DFT results

HSE06 run on Pd4Cu in I4/mmm finished: calculated bandgap = 0.00 eV
MS-B86bl run on WRuCoNi in Pmmm finished: calculated bandgap = 0.00 eV
MGGAC run on rhombohedral Al4C3 in R-3m, -1.5% uniaxial strain along [1-100] finished: calculated bandgap = 1.88 eV [experimental value: unstrained Al4C3 (R-3m): band gap = 3.0 eV (approximate value)]
HSE06 run on zinc blende aluminium antimonide, +1.5% (110) biaxial strain finished: calculated bandgap = 1.66 eV [experimental value: unstrained AlSb (F-43m): band gap = 1.6 eV]
r2SCAN run on La3Ga2 in I4/mmm finished: calculated bandgap = 0.00 eV
GLLB-SC run on SrO2 (strontium dioxide) in C2/c, -1.5% (001) biaxial strain finished: calculated bandgap = 5.54 eV
HSEsol run on Hf3C in Immm finished: calculated bandgap = 0.00 eV
r2SCAN run on B1 aluminium nitride, applied [110]–[001] shear of +1.2% finished: calculated bandgap = 5.42 eV [experimental value: unstrained AlN (2H, P63mc): band gap = 6.2 eV (direct)]